Q: What does r2SCAN give for LaZnCu4 [F-43m] (on the lattice of LaAuCu4)?
A: The resistivity at 300 K is 32.9 μΩ cm.

Task: estimate the r2SCAN result for ordered SrGa1.5Al0.5 [P-6m2].
Answer: resistivity at 300 K 31.2 μΩ cm

Q: What does r2SCAN give for VTa2Mo [P4/mmm]?
A: The resistivity at 300 K is 15.5 μΩ cm.

Task: estimate the r2SCAN result for Zn3GaO4 [I-42m].
Answer: resistivity at 300 K 18.5 μΩ cm

Q: What does PBEsol give for Lu2InS [R-3m]?
A: The resistivity at 300 K is 24.8 μΩ cm.

Task: estimate the PBEsol result for SrMg2InGe [I4mm].
Answer: resistivity at 300 K 17.0 μΩ cm

Q: What does r2SCAN give for Ba2NiGe [R3m]?
A: The resistivity at 300 K is 55.9 μΩ cm.

Task: estimate the r2SCAN result for Ti3VC2Sb2 [P3m1].
Answer: resistivity at 300 K 22.8 μΩ cm

Task: estimate the r2SCAN result for ZrPd2Sn [P63/mmc].
Answer: resistivity at 300 K 45.1 μΩ cm

Q: What does r2SCAN give for SrMgZnSi2 [I-4m2] (lattice parameters set to SrAgZnSi2 values)?
A: The resistivity at 300 K is 37.1 μΩ cm.

Q: What does r2SCAN give for LaHfAs [P4/nmm]?
A: The resistivity at 300 K is 41.6 μΩ cm.

Task: estimate the PBEsol result for LaScPt2Zn [I-4m2].
Answer: resistivity at 300 K 52.8 μΩ cm

Q: What does PBEsol give for NbB2 [I41/amd]?
A: The resistivity at 300 K is 8.4 μΩ cm.
Experiment gives NbB2 (P6/mmm) a resistivity of 12 μΩ cm (298 K, probably sintered sample).

Q: What does PBEsol give for La2Ru2GeSi [P4mm]?
A: The resistivity at 300 K is 50.3 μΩ cm.

Q: What does r2SCAN give for MgHfGa2 [P4/mmm]?
A: The resistivity at 300 K is 10.4 μΩ cm.

Task: estimate the PBEsol result for Ti6BAs2 [P-62m] (on the lattice of Ti6BP2).
Answer: resistivity at 300 K 26.7 μΩ cm

Q: What does r2SCAN give for Mo4W3Al [Pmmm]?
A: The resistivity at 300 K is 29.0 μΩ cm.

Q: What does r2SCAN give for copper monoxide [P4_2/mmc]?
A: The resistivity at 300 K is 36.0 μΩ cm.

Task: estimate the PBEsol result for CoPtSi4 [P4/mmm].
Answer: resistivity at 300 K 14.0 μΩ cm

Task: estimate the r2SCAN result for Ru4RhAl5 [P4/mmm].
Answer: resistivity at 300 K 9.0 μΩ cm

Task: estimate the r2SCAN result for Ir2RhCu [P4mm].
Answer: resistivity at 300 K 7.0 μΩ cm

Q: What does r2SCAN give for RuO2 [P42/mnm] (+3.38% shear strain between [100] and [001])?
A: The resistivity at 300 K is 33.1 μΩ cm.
In experiments on unstrained RuO2 (rutile, P42/mnm), the resistivity is 35 μΩ cm (single crystal, 295 K).

Q: What does PBEsol give for D03 Mg3Y [Fm-3m]?
A: The resistivity at 300 K is 14.8 μΩ cm.

Task: estimate the r2SCAN result for divanadium hydride [C222] (lattice parameters set to Ta2H values).
Answer: resistivity at 300 K 85.7 μΩ cm